First-principles data

* Li2O (space group Pn-3m): LDA volume 11.7 Å³/atom [expt.: Li2O (Fm-3m): volume 8.18 Å³/atom (diffraction)]
* ZnCdHfGeO6 (space group R3, #146): GGA-PBE lattice constant a 5.344 Å, lattice constant c 13.83 Å, density 7.643 g/cm³, mean distance to the nearest neighbour 1.986 Å, shortest distance from O to its first shell of neighbours 1.926 Å, longest distance from O to its first shell of neighbours 2.178 Å